Simulation summary

r2SCAN meta-GGA predicts that HfNb2Mo [Immm] has a modulus of rigidity of 57 GPa and a modulus of elasticity of 154 GPa.

r²SCAN+U predicts that Na$_2$Mn(SO$_4$)$_2$ [C2/c] has a modulus of rigidity of 27 GPa and a modulus of elasticity of 68 GPa.

r2SCAN meta-GGA predicts that Sc4TaN5 [I4/m] has a modulus of rigidity of 185 GPa and a modulus of elasticity of 443 GPa.

r2SCAN meta-GGA gives La$_3$Ti$_2$N$_6$ [I4/mmm] a modulus of rigidity of 78 GPa and a modulus of elasticity of 201 GPa.

r2SCAN meta-GGA predicts that Sr$_2$PdGa$_3$ [P6/mmm] has a modulus of rigidity of 8 GPa and a modulus of elasticity of 22 GPa.

r²SCAN+rVV10 predicts that Zn$_2$SiO$_4$ [I$\bar{4}$2d] has a modulus of rigidity of 44 GPa and a modulus of elasticity of 122 GPa.

r²SCAN+U predicts that CrNbO$_4$ [I4$_1$md] has a modulus of rigidity of 107 GPa and a modulus of elasticity of 277 GPa. When CrNbO4 (alloy, P42/mnm) is measured, the shear modulus is 100 GPa and the Young's modulus is 253 GPa.

r2SCAN meta-GGA predicts that AgHg$_2$AlTe$_4$ [I$\bar{4}$2m] has a modulus of rigidity of 15 GPa and a modulus of elasticity of 41 GPa.